Calculated properties

- ordered Ga0.5Al0.5P (#115): DFT (LDA) electron effective mass 0.33 electron masses
- BiVSe4 (P-6m2), Pb substituting for Bi, 1 in 4: PBE+D3(BJ) (remark: doubtful) lattice constant c 13.05 Å
- GaP (gallium monophosphide) (#166), neutral interstitial P (P_i), 28-atom cell, Ga-rich: DFT-PBE (remark: doubtful: it includes the strain energy of another functional's geometry) formation energy 3.79 eV
- (11-20) Al2NP surface (#160), 6.9 Å film: DFT-HSE06 ionization energy 5.73 eV
- MgZnO2 (I41/amd), (001) surface, 10.6 Å film: PBE0@PBE calculated smallest direct gap 5.150 eV; vs experimental value: MgZnO2 (alloy, P63mc): band gap 4.5 eV (film)
- W3MoSSe7 (#156), neutral W vacancy (VW) (site 3 of 3), 36-atom cell, from the pure elements: PBE+D3(BJ) formation energy 5.19 eV
- WS3 (tungsten(VI) sulfide) (#130), 2D form, 2 layers: HSE06@PBE electron affinity 4.36 eV
- Li2RhGa (#119), neutral Rh-on-Ga antisite (RhGa), under -3% of biaxial strain in the (001) plane, 32-atom cell, from the pure elements: DFT-PBEsol (remark: doubtful) formation energy 1.81 eV
- NaLiTi2O4 (#12): DFT (LDA) (remark: doubtful: it includes the strain energy of another functional's geometry) formation energy -2.96 eV per atom
- NiSi2P3 (Imm2), (100) surface, 10.5 Å film: DFT-r2SCAN work function 5.43 eV
- HfZrTi3N5 (#44): DFT (LDA) density of states within about 0.4 eV of the Fermi level 0.407 states/eV per atom
- 2H-WSSe, 2D form, 1 layer: r2SCAN+D3(BJ) (remark: doubtful) electron affinity 4.12 eV
- (10-10) wurtzite cadmium(II) selenide surface, 11.1 Å film: MACE-MPA-0 (machine-learned potential) surface energy 0.24 J/m²
- W3Mo2 (Fmmm): optB88-vdW density of states within about 0.2 eV of the Fermi level 0.549 states/eV per atom
- (010) AuCuSn2 surface (#44), 15.7 Å film: DFT-PBE surface energy 0.92 J/m²
- AlNbO4 (aluminum orthoniobate) (#4), (100) facet, 4.9 Å film: DFT-r2SCAN ionization energy 7.94 eV